Computed values

According to PET-OMat-S (machine-learned potential), BiGaGe2 (I-42d) has a ΔHf of 0.1 eV/atom.

According to BEEF-vdW, Cr2InGaO6 (Pm) has a ΔHf of -1.8 eV/atom.

At the r2SCAN meta-GGA level, Ca2O3Zn (Pnma) shows a ΔHf of -2.6 eV/atom.

According to SevenNet-l3i5 (machine-learned potential), Mo3NbTa2 (Cmm2) has a ΔHf of -0.1 eV/atom.

At the optB88-vdW level, TaWSSe3 (P3m1) shows a ΔHf of -0.8 eV/atom.

According to r2SCAN meta-GGA, Ge2Hf (Fddd) has a ΔHf of -0.4 eV/atom.

At the MACE-MPA-0 (machine-learned potential) level, La2MgO6Si (I4/m) shows a ΔHf of -3.3 eV/atom.

At the r2SCAN meta-GGA level, MnSnTe4Tl2 (I-42m) shows a ΔHf of -0.4 eV/atom.

According to SevenNet-l3i5 (machine-learned potential), Mo2NbTa (Fm-3m) has a ΔHf of -0.2 eV/atom.

According to r2SCAN+D3(BJ), InSSb3Se5 (Cm) has a ΔHf of -0.4 eV/atom.

According to DFT (PBEsol), Al2In3LaTe6 (Cm) has a ΔHf of -0.5 eV/atom.

At the MACE-MPA-0 (machine-learned potential) level, Ba3O9Sc4 (R-3) shows a ΔHf of -3.4 eV/atom.

According to BEEF-vdW, KAgTiF6 (P312) has a ΔHf of -2.9 eV/atom.

According to HSE06 hybrid DFT, FeHf3Rh2 (P4/mmm) (remark: doubtful: the cell isn't fully relaxed) has a ΔHf of -0.7 eV/atom.

According to TM, AlSe2Sn (I4/mcm) has a ΔHf of -0.6 eV/atom.

According to AM05, CuInS2 (R3m) (remark: doubtful: it includes the strain energy of another functional's geometry) has a ΔHf of -0.4 eV/atom. When CuInS2 (I-42d) is measured, the formation enthalpy is -222 kJ/mol, or -0.574 eV per atom (give or take 0.034, from 902 to 1,110 K, by Knudsen-cell mass spectrometry).